Formula; Space group; System; measured; Method; Net magnetic moment [μB/atom]
MnGeO3 ilmenite; -; -; -; HSE06; 0.00
CrPdOSe; Cm; +3.38% shear strain between [010] and [100]; -; LAK; 0.00
MgCoO2; Pmn21; -; -; LAK; 0.75
TaFeSb; F-43m; lattice parameters set to VFeSb values; -; r2SCAN; 0.00
Ca2HfMnBi4; P-4m2; -; -; PBEsol; 0.36
Cr2HfZrN4; Cmmm; biaxial ε_∥ = -4.5%, (001) plane; -; PBE; 0.68
CrTe2; Pa-3; -; CrTe2 (P-3m1): saturation moment per atom = 0.7 μB (magnetisation); rSCAN; 0.89
Ba2MnHgS4; P4/mmm; spins antiparallel between neighbouring (110) planes; -; PBE; 0.00
L10 NiFe; P4/mmm; -; Fe0.5Ni0.5 (alloy, Fm-3m): saturation moment per atom = 1.65 μB (magnetisation); r2SCAN; 1.77
TiIrBr6; C2/c; -; -; r2SCAN; 0.12
SrCaRu2O6; I-42m; under uniaxial strain of +3% in the [100] direction, other dimensions fixed; -; PBE; 0.39
WMoRuCo; Pmmm; on the lattice of NbMoRuCo; -; TPSS; 0.00